First-principles data

LDA gives rutile germanium oxide [P42/mnm] a lowest optical phonon frequency at Γ (imaginary shown as negative) of 154.0 cm^-1, an average high-frequency dielectric constant of 4.272 and a long-wavelength index of refraction (isotropic average) of 2.067. When it is measured, the electronic permittivity is 4.1 (in the basal plane) and the refractive index is 2.05 (tetragonal, rutile).